Calculated properties

palladium diphosphide (C2/c) by DFT-r2SCAN => ρ 5.538 g/cm^3, mean nearest-neighbour distance 2.254 Å, lattice parameter a 6.891 Å, b 5.859 Å, lattice parameter c 5.880 Å, conventional unit cell angle β 121.7 ° [measured: density 5.631 g/cm³ (monoclinic, single crystal, X-ray density, single-crystal X-ray diffraction)]
magnesium zirconium trioxide (I4/mcm) by DFT-PBE => ρ 4.304 g/cm^3, mean nearest-neighbour distance 2.118 Å, lattice parameter a 5.614 Å, lattice parameter c 8.005 Å, mean distance between the magnesium site and the 8 closest atoms 2.589 Å
Mn3Ru3In2C2 (P4mm) by DFT-PBEsol => ρ 9.414 g/cm^3, mean nearest-neighbour distance 2.131 Å, lattice parameter a 4.018 Å, lattice parameter c 7.886 Å
WCoGe (P3112) by DFT (LDA) => ρ 13.42 g/cm^3, mean nearest-neighbour distance 2.494 Å, lattice parameter a 4.644 Å, lattice parameter c 6.267 Å, mean distance between the germanium site and the 12 closest atoms 2.664 Å
SnGe (F-43m) by DFT (LDA) => ρ 5.718 g/cm^3, mean nearest-neighbour distance 2.623 Å, lattice parameter a 6.057 Å, minimum Sn–neighbor distance d_min 2.623 Å
Cd2MgZnTe4 (Aem2) by DFT-PBE => ρ 5.035 g/cm^3, mean nearest-neighbour distance 2.761 Å, lattice parameter a 9.166 Å, b 9.140 Å, lattice parameter c 12.99 Å
Ba2ZrSnO6 (Fm-3m) by DFT-PBEsol => ρ 6.742 g/cm^3, mean nearest-neighbour distance 2.244 Å, lattice parameter a 8.301 Å, mean distance between the barium site and the 8 closest atoms 2.935 Å
V2CP MAX phase by DFT-r2SCAN => ρ 5.450 g/cm^3, mean nearest-neighbour distance 2.155 Å, lattice parameter a 3.070 Å, lattice parameter c 10.82 Å, mean distance between the vanadium site and the 3 closest atoms 2.069 Å [measured: density 5.38 g/cm³, a = 3.078, c = 10.924 Å (powder X-ray diffraction)]